DFT results

NaKTe (No. 189) was studied in r²SCAN+D4, where its average volume per atom equals 33.7 Å³/atom. When NaKTe (Pnma) is measured, the volume is 33.78 Å³/atom (diffraction).
TeSbBr (No. 156) was studied in PET-OMat-S+D3(BJ) (machine-learned potential) (remark: without LO-TO splitting), where its maximum zone-center phonon frequency (no LO-TO splitting) equals 189 cm-1.
Within SCAN, AlCuNiSc (No. 216) is found to have a formation enthalpy of -0.57 eV per atom.
Within PET-OMat-S (machine-learned potential), RhIrNiW (No. 119) is found to have a G_Hill of 135.8 GPa, a Young's modulus (Voigt–Reuss–Hill average) of 352.1 GPa, a single-crystal elastic constant C11 of 399.4 GPa, a single-crystal elastic constant C12 of 211.7 GPa, a single-crystal elastic constant C13 of 233.4 GPa and a single-crystal elastic constant C33 of 443.3 GPa.
V2S5 (C2/c) was studied in PBEsol, where its total magnetic moment per atom equals 0.53 μ_B/atom.
InNaF2Cl2 (No. 123) was studied in PET-MAD-S 1.6 (machine-learned potential), where its average volume per atom equals 22.9 Å³/atom.
Within MACE-MPA-0 (machine-learned potential), Zn4HfY3 (No. 123) is found to have a lowest ω_opt(Γ) (< 0 if imaginary) of 47.87 cm-1.
YZrIr2Al (I-4m2) (+2.4% uniaxial strain along [001], other dimensions held) was studied in vdW-DF-cx, where its computed electronic band gap equals 0.00 eV.
GaV2Ta (No. 123) was studied in r²SCAN, where its formation enthalpy equals -0.18 eV per atom.
Al3Rh2Mo (No. 123) was studied in r²SCAN, where its ρ equals 7.652 g cm⁻³, its mean nearest-neighbor separation equals 2.592 Å, its unit-cell edge length a equals 2.943 Å, its lattice parameter c equals 9.587 Å and its mean distance d_avg of the 8 nearest atoms from the Mo site equals 2.750 Å.
Within r²SCAN, Sn3Pt3ScLu2Li3 (No. 44) (remark: without LO-TO splitting) is found to have a maximum zone-center phonon frequency (no LO-TO splitting) of 366 cm-1.
Ag2SrGeS2Se2 (No. 5) was studied in TASK, where its electron effective mass m* equals 0.52 m_e.
Within r²SCAN+rVV10, Ti4AsPS4 (No. 10) (remark: doubtful: it includes the strain energy of another functional's geometry) is found to have a formation energy referenced to the R-3m phases of Ti2PS2 and Ti2AsS2 of 2.496 meV/atom.
IrCsS2 (No. 194) was studied in DD-r²SCANH, where its computed lowest direct bandgap equals 2.288 eV.
CuSrBaO2Se (No. 139) (+1.5% biaxial strain parallel to (001), zero out-of-plane strain) was studied in PET-MAD-S 1.6 (machine-learned potential), where its energy relative to the unstrained structure equals 5.765 meV/atom and its avg. in-plane stress (+ = tension) equals 3.144 GPa.
Within PBEsol, ZrAg4Te3S (No. 8) is found to have a lowest ω_opt(Γ) (< 0 if imaginary) of 36.10 cm-1.